According to GAM, TaMnIrRh [I-4m2] has a density of states within about 0.4 eV of the Fermi energy of 0.777 states/eV per atom and a max. atomic spin moment ms of 3.479 μ_B.
At the r²SCAN+rVV10 level, a 2D sheet of YHBrI [P-3m1] (1L) shows a direction-averaged hole mass mh (harmonic mean) of 2.307 mₑ.
According to MACE-MPA-0 (machine-learned potential), the (11-20) MoCoNi surface [P3m1] (slab thickness = 3.9 Å) has a surface formation energy of 2.25 J m-2.
According to GW (G0W0@r²SCAN), PbSb2O6-type CaSb2O6 has a computed Eg of 5.47 eV. When it is measured, the band gap is 3.6 eV (layered structure).
At the HSE06 level, a sheet of Ca2MnBr6 [C2/m] (2 layers) shows a max. atomic spin moment ms of 4.670 μ_B.
According to PBEsol, TaNi5 [C2/m] has an atomic volume of 11.4 A^3/atom.
According to HSE06, SrIr2Zn [R-3m] has a density of states within about 0.4 eV of the Fermi energy of 0.491 states/eV per atom.
According to HSE06, Li substituting for Hg (site 2 of 3) in Hg3Zn3SeTe5 [Pm] (1 in 6) has a computed widest band gap in the vicinity of the Fermi level of 0.925 eV and a computed electronic gap between occupied and empty levels of 0.000 eV.
According to revTPSS, neutral v_W in ZrV4W [F-43m] (cell size N_atoms = 24) has a density of states within about 0.4 eV of the Fermi energy of 1.279 states/eV per atom.
According to DD-PBE0, M-YTaO4 [C2/c] has a computed widest band gap in the vicinity of the Fermi level of 6.349 eV and a computed electronic gap between occupied and empty levels of 6.349 eV. Measurements on it find a band gap of 5.0 eV (transmittance).
At the PET-MAD-S 1.6 (machine-learned potential) level, In3GaP2Sb2 [R3m] shows a lowest optical-branch frequency at the BZ center (negative for an imaginary mode) of 32.50 cm⁻¹.
According to HSE06, the (1 0 1) SrB2C2 surface [I4/mcm] (slab thickness = 8.9 Å) has an IP of 3.96 eV.